First-principles data

With optB88-vdW, we obtain for rock-salt ZrN [Fm-3m] (+0.75% uniaxial strain along [001]) a V/N of 12 Å3/atom. When unstrained ZrN (Fm-3m) is measured, the volume is 11.99 Å³/atom (diffraction).